First-principles data

| Crystal | Symmetry | expt. | Functional | Volume [Å³/atom] |
|---|---|---|---|---|
| GaAlAsSb | Pmm2 | - | PET-OMat-S (machine-learned potential) | 26.8 |
| Zn6Se2STe3 | P31m | - | WC | 24.5 |
| LaPtGe | I41md | - | PBEsol | 22.4 |
| ZnSiP2 (zinc silicon phosphide) | R3m | - | PBEsol | 18.9 |
| RbW2O6 | Fd-3m | - | PBEsol | 15.3 |
| CaPb3 | Pm-3m | volume = 29.25 Å³/atom (diffraction) | PET-OMAD-S (machine-learned potential) | 28.7 |
| ScGaIn2O6 | R3 | - | revPBE | 12.2 |
| TaNbW2O8 | Cmm2 | - | PET-MAD-S 1.6 (machine-learned potential) | 11.5 |